r2SCAN predicts that AlB2-type TiB2 (P6/mmm) (remark: doubtful) has an orientationally averaged unscreened plasma frequency of 3.659 eV, a basal-plane Drude plasma energy ħω_p of 3.738 eV, a ħω_p,c of 3.495 eV and a (ρλ)_c of 28.07 10⁻¹⁶ Ω m². r2SCAN gives GaB2N2P (#156) a V/N of 10 Å3/atom. LDA gives La2O2Se (#164) (under uniaxial strain of +2.25% in the [0001] direction, other dimensions fixed) a hole effective mass mh* harmonically averaged over directions of 0.814 m_e. PBE gives K3IO (Pm-3m) a hole effective mass mh* harmonically averaged over directions of 1.308 m_e. LDA predicts that ordered Mg0.5Zn0.5O (#187) (-2% biaxial strain parallel to (0001)) has a V/N of 10 Å3/atom. PBEsol predicts that ordered In0.5Al0.5P0.5As0.5 (#25) has a unit-cell edge length a of 4.065 angstrom, a b-axis length of 4.092 angstrom, a lattice parameter c of 5.769 angstrom, a mass density of 4.286 g/cm3, an average nearest-neighbour interatomic distance of 2.450 angstrom and a minimum first-shell distance around Al of 2.399 angstrom. PBEsol gives TaHfC2 (tantalum hafnium carbide) (#123) a formation energy per atom of -0.9 eV per atom. PBE gives δ′-NbN (P63/mmc) a density of states within about 0.2 eV of the Fermi energy of 0.204 states/eV per atom and an average Fermi velocity of 4.525 10⁵ m/s. LDA predicts that MgPb3S4 (magnesium lead sulfide) (#221) (remark: doubtful: it includes the strain energy of another functional's geometry) has a ΔE_mix vs. Fm-3m PbS and Fm-3m MgS of 108.0 meV per atom. revPBE gives cubic YSn3 (remark: doubtful) a density of states within about 0.2 eV of the Fermi energy of 0.512 states/eV per atom. In experiments on unstrained SnO2 (P42/mnm), the volume is 11.91 Å³/atom (diffraction). LDA predicts that rutile SnO2 (#136) (+2.25% biaxial strain parallel to (001)) has a V/N of 12 Å3/atom. Measurements on unstrained CdTe (F-43m) find a hole mass of 0.72 m_e. PBE gives sphalerite-type CdTe (under uniaxial strain of -3% in the [111] direction, other dimensions fixed) a hole effective mass mh* harmonically averaged over directions of 0.175 m_e. Experimentally, unstrained PbS (Fm-3m) has an electron mass of 0.1 m_e. PBEsol gives B1 PbS ((111) plane strained biaxially by +3%, remaining dimensions unchanged) (remark: doubtful: the gap is so narrow that the bands may be inverted) a me* of 0.15 m_e. LDA gives ZrPtSi (zirconium platinum silicide) (#216) a Voigt–Reuss–Hill shear modulus of 68.91 GPa, a Young's modulus (Voigt–Reuss–Hill average) of 182.8 GPa, an elastic constant C11 of 248.8 GPa, an elastic constant C12 of 138.9 GPa and an elastic constant C44 of 80.18 GPa. PBE predicts that hexagonal Li3P (P63/mmc) has a calculated band gap of 0.7 eV. PBEsol gives half-Heusler ScNiSb (F-43m) (at 2.5 GPa) (remark: without LO-TO splitting) a highest phonon wavenumber at q = 0 (without LO–TO splitting) of 257 cm^-1. PBE gives intermetallic Pd2CuIn (#187) a density of states within about 0.2 eV of the Fermi energy of 0.421 states/eV per atom and an average Fermi velocity of 6.158 10⁵ m/s. PBEsol gives full-Heusler LuNi2Sn an elastic constant C44 of 52.61 GPa, a νH of 0.344, a polycrystalline longitudinal sound velocity of 4.257 km s⁻¹, an aggregate shear-wave velocity VS of 2.078 km s⁻¹ and a Debye temperature from elastic constants of 277.5 K. HSE06@PBE gives antifluorite Na2Se (Fm-3m) (at 1 GPa) a calculated minimum direct band gap of 3.075 eV. As measured, CsCl (Pm-3m) has a volume of 35.04 Å³/atom (diffraction). PET-OMAD-S (machine-learned potential) predicts that α-CsCl has a V/N of 34 Å3/atom. PBEsol predicts that intermetallic LaRu2 (#191) has a ρλ figure of merit for basal-plane transport of 9.166 10⁻¹⁶ Ω m² and a (ρλ)_c of 17.12 10⁻¹⁶ Ω m². PBE predicts that KLi3I4 (Pm-3m) has an aggregate shear-wave velocity VS of 1.583 km s⁻¹ and a Debye temperature from elastic constants of 162.8 K. PET-MAD-S 1.6 (machine-learned potential) gives WMoCSi (#156) (remark: without LO-TO splitting) a highest phonon wavenumber at q = 0 (without LO–TO splitting) of 641 cm^-1. PBEsol gives HfTaCN (#123) a ρλ figure of merit for basal-plane transport of 7.739 10⁻¹⁶ Ω m² and a (ρλ)_c of 6.889 10⁻¹⁶ Ω m². PBEsol gives rocksalt SrTe (+1.6% biaxial strain parallel to (001)) a V/N of 37 Å3/atom. PBEsol predicts that rock-salt HfC (Fm-3m) (+4.5% shear strain between [001] and [110]) has a calculated band gap of 0.0 eV. In the lab, GaP (F-43m) shows a hole mass of 0.5 m_e (mean value), a shear modulus of 56.5 GPa and a Young's modulus of 140 GPa. PBEsol gives wurtzite GaP a hole effective mass mh* harmonically averaged over directions of 0.258 m_e, a Voigt–Reuss–Hill shear modulus of 52.56 GPa, a Young's modulus (Voigt–Reuss–Hill average) of 130.6 GPa, an elastic constant C11 of 161.2 GPa and an elastic constant C12 of 53.23 GPa. PBEsol predicts that 3R-CuAlO2 has an elastic constant C44 of 38.44 GPa, a maximum phonon frequency at Γ (simulation cell) of 753.6 cm^-1, a νH of 0.303, a polycrystalline longitudinal sound velocity of 7.554 km s⁻¹, an aggregate shear-wave velocity VS of 4.015 km s⁻¹ and a Debye temperature from elastic constants of 621.5 K. optB86b-vdW gives HfNbGe2 (hafnium niobium germanide) (#123) a density of states within about 0.2 eV of the Fermi energy of 0.630 states/eV per atom and an average Fermi velocity of 3.901 10⁵ m/s. PBEsol predicts that intermetallic TaWTi2 (#216) has a lowest Γ-point phonon frequency excluding acoustic modes (imaginary reported as negative) of 114.9 cm^-1. EAM (force field) gives intermetallic TaTiMo (#156) a bulk elastic modulus of 170 GPa. PBEsol predicts that GaAlN2 (P4/mmm) has a Voigt–Reuss–Hill shear modulus of 185.9 GPa, a Young's modulus (Voigt–Reuss–Hill average) of 446.7 GPa, an elastic constant C11 of 547.5 GPa, an elastic constant C12 of 28.87 GPa and an elastic constant C13 of 172.2 GPa.